Computed values

Crystal & Symmetry & Functional & Bulk modulus B0 [GPa] & experiment \\
\hline
NbN & Fm-3m & r2SCAN & 326 & bulk modulus 348 GPa \\